compound & symmetry & case & method & remark & result & experiment \\
\hline
ZrSi & P63/mmc & +1.6% biaxial strain in the (0001) plane & r²SCAN & doubtful: the k-mesh, or the interpolation on it, may be too coarse & DOS near EF (about ±0.2 eV) 0.274 states/eV per atom; Fermi-surface average of vF 5.237 10⁵ m/s & - \\
NbS2Se2W & #156 & - & DFT-LDA & - & DOS near EF (about ±0.2 eV) 0.469 states/eV per atom & - \\
Mo2TaW & #10 & - & SCAN & - & DOS near EF (about ±0.2 eV) 0.389 states/eV per atom; Fermi-surface average of vF 7.654 10⁵ m/s & - \\
MoReS2Se2 & #187 & - & LDA (VWN) & - & DOS near EF (about ±0.2 eV) 0.384 states/eV per atom & - \\
Sr2MoNbO6 & P4/mmm & on the lattice of Sr2MoVO6 & PBEsol+U & - & DOS near EF (about ±0.2 eV) 0.205 states/eV per atom & - \\
FeCo2Pt & Pmm2 & - & DFT-LDA & - & DOS near EF (about ±0.2 eV) 0.991 states/eV per atom; near-EF spin polarization -43.19 %; highest spin moment of any atom 2.606 Bohr magnetons & - \\
B4CrFe & #187 & - & GGA-PBEsol & - & DOS near EF (about ±0.2 eV) 0.478 states/eV per atom & - \\
PtRh & #123 & ε_biax = -0.8% in the (110) plane & PW91 & - & DOS near EF (about ±0.2 eV) 1.694 states/eV per atom & - \\
Nb & - & - & GGA-PBEsol & - & DOS near EF (about ±0.2 eV) 1.470 states/eV per atom; Fermi-surface average of vF 5.767 10⁵ m/s; Drude ħω_p (rms average over x, y and z) 9.425 eV; directionally averaged resistivity–mean free path product 3.839 10⁻¹⁶ Ω m² & plasma energy = 7.21 eV (from infrared Drude fit, optical), product of resistivity and mean free path = 3.7 10⁻¹⁶ Ω m² (the empirical constant of Goodman and Kuhn) \\
Co3Ge2SiTi3 & #174 & at 12 GPa & GGA-PBEsol & - & DOS near EF (about ±0.2 eV) 0.719 states/eV per atom & - \\
Co2Fe3V3 & #115 & ε_biax = +0.5% in the (001) plane & DFT-LDA & - & DOS near EF (about ±0.2 eV) 1.105 states/eV per atom; near-EF spin polarization -10.45 %; highest spin moment of any atom 2.030 Bohr magnetons; strain energy Es 0.439 meV atom⁻¹; avg. in-plane stress (+ = tension) 1.431 GPa & - \\
orthorhombic NiGe & Pnma & +2.25% shear strain between [001] and [010] & PBEsol+SOC & doubtful: the k-mesh, or the interpolation on it, may be too coarse & DOS near EF (about ±0.2 eV) 0.309 states/eV per atom & - \\
IrPtSi4Ti2 & #6 & ε_biax = -3% in the (100) plane & DFT-LDA & - & DOS near EF (about ±0.2 eV) 0.374 states/eV per atom; strain energy Es 26.23 meV atom⁻¹; avg. in-plane stress (+ = tension) -10.38 GPa & - \\
B2 CoAl & Pm-3m & - & GGA-PBEsol & - & DOS near EF (about ±0.2 eV) 0.490 states/eV per atom; Fermi-surface average of vF 3.107 10⁵ m/s; Voigt–Reuss–Hill shear modulus 118.9 GPa; E_Hill 296.2 GPa; stiffness matrix element C11 303.7 GPa; stiffness matrix element C12 139.6 GPa & Young's modulus = 294 GPa (B2) \\
Mg2SmNd & Fm-3m & - & GGA-PBEsol & - & DOS near EF (about ±0.2 eV) 4.094 states/eV per atom; Fermi-surface average of vF 0.766 10⁵ m/s; near-EF spin polarization 80.93 %; highest spin moment of any atom 5.805 Bohr magnetons & - \\
ordered NiGe0.5Si0.5 & #4 & ε_biax = -2.4% in the (001) plane & GGA-PBEsol & - & DOS near EF (about ±0.2 eV) 0.374 states/eV per atom; strain energy Es 6.115 meV atom⁻¹; avg. in-plane stress (+ = tension) -3.333 GPa & - \\
MgHfInC & P-6m2 & - & GGA-PBEsol & - & DOS near EF (about ±0.2 eV) 0.289 states/eV per atom & - \\
Hf4PtSi3 & #6 & ε_biax = +4.5% in the (001) plane & GGA-PBE & - & DOS near EF (about ±0.2 eV) 0.620 states/eV per atom; strain energy Es 48.50 meV atom⁻¹; avg. in-plane stress (+ = tension) 8.936 GPa & - \\
W3Re & R-3m & - & GGA-PBE & - & DOS near EF (about ±0.2 eV) 0.716 states/eV per atom; Fermi-surface average of vF 6.383 10⁵ m/s & - \\
Ge3Ni3PtSi & #6 & ε_biax = -1.6% in the (001) plane & GGA-PBEsol & - & DOS near EF (about ±0.2 eV) 0.334 states/eV per atom; strain energy Es 5.552 meV atom⁻¹; avg. in-plane stress (+ = tension) -4.032 GPa & - \\
CoCuPt & #156 & - & GGA-PBE & - & DOS near EF (about ±0.2 eV) 0.985 states/eV per atom; Fermi-surface average of vF 3.524 10⁵ m/s; near-EF spin polarization -63.74 %; highest spin moment of any atom 1.799 Bohr magnetons & - \\
BaNiSTe & Pmm2 & - & r²SCAN & - & DOS near EF (about ±0.2 eV) 0.544 states/eV per atom & - \\
CGePbSn & #156 & - & WC & - & DOS near EF (about ±0.2 eV) 0.294 states/eV per atom & - \\
MoSe4Ta & #187 & ε_biax = +1% in the (0001) plane & revPBE & - & DOS near EF (about ±0.2 eV) 0.425 states/eV per atom & - \\